Computed values

Calculations on orthorhombic silicon disulfide with HSE06+D3 yield a net moment of 0.00 μB per atom.
With DFT (r2SCAN), we obtain for a (120)-oriented surface of orthorhombic lithium nickel silicate (Li2NiSiO4) [Pmn21] a surface energy of 0.71 J/m².
With DFT (r2SCAN), we obtain for tetragonal Zn3BeO4 [I-42m] a net moment of 0.00 μB per atom.
Calculations on Mg2SnSiAs4 [I-4] with r2SCAN+rVV10 yield a net moment of 0.00 μB per atom.
Calculations on cubic Fe3Pd [Fm-3m] with DFT (r2SCAN) yield a volume of 12.9 Å³ per atom. Experimentally, Fe3Pd (Pm-3m) has a volume of 13.91 Å³/atom (diffraction).
With r2SCAN+rVV10, we obtain for v_Al^× in rhombohedral HgAlSbTe [R3m] (Al-rich) a defect formation energy of 2.68 eV.
Calculations on hexagonal Sr3Co(CN)3 [P63/m] with r2SCAN+rVV10 yield a net moment of 0.00 μB per atom.
Calculations on Cl_i in triclinic CoNi7Si8 [P-1] with DFT (r2SCAN) (remark: with the framework broken) yield a binding energy of one added Cl atom of -4.68 eV.
Calculations on Sc3Ni3Al [Cmcm] with DFT (r2SCAN) yield an energy of formation of -0.53 eV per atom.
With DFT (r2SCAN), we obtain for orthorhombic Zr2S [Pnnm] a density of 6.36 g/cm³, an energy above competing phases of -4 meV/atom, a cohesive energy of 6.03 eV/atom and a states at Fermi level of 0.55 per eV per atom.
With DFT (r2SCAN), we obtain for tetragonal Be2PbSnP4 (116) [I-4] (remark: may be polar) a surface energy of 0.88 J/m².
Calculations on monoclinic BiCdO2Cl [P21/m] with hybrid DFT (HSE06) yield a calculated band gap of 4.17 eV.
With HSE06+D3, we obtain for tetragonal Rb2HgSnTe4 [I-42m] a net moment of 0.00 μB per atom.
Calculations on tetragonal Zr3GeO8 [I-42m] with r2SCAN, of the electrons alone, at long wavelengths yield a birefringence of 0.086 and a refractive index of 2.187.
Calculations on MgZn2Se3 [Cc] with evGW0 from r2SCAN yield a least direct gap by evGW0 of 3.44 eV.
Calculations on monoclinic Li2NiO3 (001) [C2/m] with band alignment (HSE06, as a correction to r2SCAN+U+rVV10) (remark: about 2.6 eV less on a face of like energy) yield a barrier for electrons from InP by HSE06 at the most stable face of 2.52 eV.
With DFT (r2SCAN), we obtain for cubic Y3InO [Pm-3m] a shear modulus of 51 GPa and a Young's modulus of 127 GPa.
Calculations on tetragonal Tm4As3Se [I4/mmm] with DFT (r2SCAN) yield an energy of formation of -1.88 eV per atom.
Calculations on β-silver orthovanadate with hybrid DFT (HSE06) yield a calculated band gap of 1.99 eV.
Calculations on AgAlCr4Se8 [F-43m] with DFT (r2SCAN) yield an energy of formation of -0.82 eV per atom.
Calculations on Sc2GeTe4 [R-3m] with DFT (r2SCAN) yield an electronic permittivity by r2SCAN of 13.49.
Calculations on orthorhombic HfV3C [Pnma] with DFT (r2SCAN) yield an energy of formation of -0.34 eV per atom.
With r2SCAN, against HSE06's band edges, we obtain for Be_Al in alpha-alumina [R-3c] a defect's acceptor level, above the valence-band top of 2.13 eV, a defect's deepest level, from the nearer band edge of 2.13 eV, a peak of the defect's emission of 4.55 eV and a defect's classical barrier to capture of 3.66 eV.
With DFT (r2SCAN), we obtain for orthorhombic barium cerate [Pnma] a net moment of 0.00 μB per atom.
Calculations on MgTiN2 [R-3m] with r2SCAN+rVV10, without spin-orbit coupling, averaged at 300 K, over all directions yield a mean hole mass of 0.48 mₑ.
Calculations on cubic Sc2Ti2O7 [Fd-3m] with r2SCAN+D4 yield a density of 4.24 g/cm³ and an energy above competing phases of 79 meV/atom.
With DFT (r2SCAN), we obtain for alpha-molybdenum diboride (11-22) [P6/mmm] a surface energy of 1.08 J/m².
With hybrid DFT (HSE06), we obtain for rhombohedral Sr4Ti3Nb2O15 [R-3m] a calculated least direct gap of 3.19 eV.
With hybrid DFT (HSE06), we obtain for hexagonal lutetium iodide (LuI3) [P63/mmc] a calculated least direct gap of 2.83 eV and a calculated band gap with spin-orbit coupling of 2.72 eV. As measured, LuI3 (R-3) has a band gap of 4.2 eV.
Calculations on Hg5I2 [C2/m] with DFT (r2SCAN) yield a net moment of 0.00 μB per atom.
Calculations on a (331)-oriented surface of cubic calcium sulfide (CaS) [F-43m] with DFT (r2SCAN) (remark: may be polar) yield a surface energy of 0.81 J/m².
With DFT (r2SCAN), we obtain for the (102) surface of Rb3Ge4 [P-4] (remark: perhaps lowered by a distortion) a surface energy of 0.19 J/m².